1. Ga8Se5S3 [P3m1], +2% biaxial strain in the (0001) plane, other dimensions held: PBEsol+D3(BJ) calculated lowest direct band-gap energy E_dir 0.677 eV
2. Ni2CuSb [P4/mmm]: DFT-PBEsol V/N 12.9 Å³ per atom
3. F2 O2 Pd1 [P-1, no. 2]: PBEsol+DMFT maximum long-time d-shell magnetic moment in the paramagnetic phase 0.034 μB, maximum instantaneous local moment of a d shell 1.145 μB
4. C2 Ge1 P1 Ti4 [P-6m2, no. 187], +1% [11-20] uniaxial strain: DFT-r2SCAN calculated E_g 0.00 eV
5. Ga4SbAs3 [Cmc21]: SCAN (remark: doubtful: it includes the strain energy of another functional's geometry) formation energy per atom -0.28 eV atom⁻¹
6. UAsTe [P4/nmm], +4.5% biaxial strain in the (001) plane: HISS calculated E_g 0.00 eV; vs measured: unstrained UAsTe (UGeTe type, I4/mmm): band gap = 0 eV (metallic, no gap)
7. Au1 Ca2 Cl1 O2 [R-3m, no. 166], +2% (0001) biaxial strain, out-of-plane dimension fixed: rSCAN (remark: doubtful) reciprocal of the direction-averaged inverse hole effective mass 7.362 mₑ
8. Al1 Bi2 Se4 [R-3m, no. 166]: vdW-DF3-opt1 calculated E_g 0.00 eV
9. Fe4 Mn1 Ni15 [P4/mmm, no. 123]: SOGGA magnetic moment per atom 1.21 Bohr magnetons per atom
10. Fe2 Pd6 V1 [Fmmm, no. 69], -1% [001] uniaxial strain: DFT-PBEsol (remark: doubtful) a-axis lattice constant 3.849 Å, unit cell dimension b 11.25 Å, c 11.38 Å, ρ_calc 10.80 g cm⁻³, mean nearest-neighbor separation 2.597 Å, shortest Pd–neighbor distance in the first coordination shell 2.594 Å
11. C14H12N2O4 [P-1, no. 2]: r2SCAN+D3(BJ) formation energy per atom -0.30 eV atom⁻¹
12. Cr1 Fe2 Ni5 [I4/mmm, no. 139], -1% biaxial strain parallel to (001): optB86b-vdW (remark: doubtful) magnetic moment per atom 0.63 Bohr magnetons per atom
13. Ag5 Eu4 Sr1 [P4/mmm, no. 123]: DFT-HSE06 near-E_F spin polarization 24.33 %, maximum local spin moment 7.152 μB
14. rock-salt YTe [Fm-3m]: PET-MAD-S 1.6 (machine-learned potential) (remark: without LO-TO splitting) top zone-centre optical mode 169 1/cm
15. Ag1 Au1 In4 La2 [Amm2, no. 38]: DFT-r2SCAN V/N 24.9 Å³ per atom
16. As2 Ge3 Sb1 [C2/m, no. 12], +3% biaxial strain parallel to (001): r2SCAN+D3(BJ) V/N 26.3 Å³ per atom
17. Co3 Fe5 Ni1 Pt1 [P4mm, no. 99]: WC mean density of states in a window of roughly ±0.2 eV centred on E_F 0.856 states/eV per atom, near-E_F spin polarization -58.74 %, maximum local spin moment 2.708 μB
18. Ge7Se6Te [C2/m]: DFT-r2SCAN formation energy per atom -0.11 eV atom⁻¹
19. Re6 Si1 V5 [Cmmm, no. 65]: DFT-PBEsol formation energy per atom -0.33 eV atom⁻¹
20. Ag1 Au1 K2 Rb2 Sb2 [Pm, no. 6]: WC calculated lowest direct band-gap energy E_dir 1.166 eV
21. Ni1 Ta5 [Cmmm, no. 65]: TASK calculated E_g 0.00 eV
22. Al2 Li2 S6 Si1 [Cc, no. 9], with the lattice vectors of Li2Ga2SiS6: r2SCAN+SOC (remark: doubtful) reciprocal of the direction-averaged inverse hole effective mass 0.992 mₑ
23. As1 Au3 Ba6 Sb2 [C2/c, no. 15]: DFT-HSE06 formation energy per atom -1.04 eV atom⁻¹
24. rock-salt yttrium monoselenide [Fm-3m, no. 225], pressurized to 4.5 GPa: DFT-PBEsol V/N 22.0 Å³ per atom; vs measured: YSe (Fm-3m) at ambient pressure: volume = 23.19 Å³/atom (diffraction)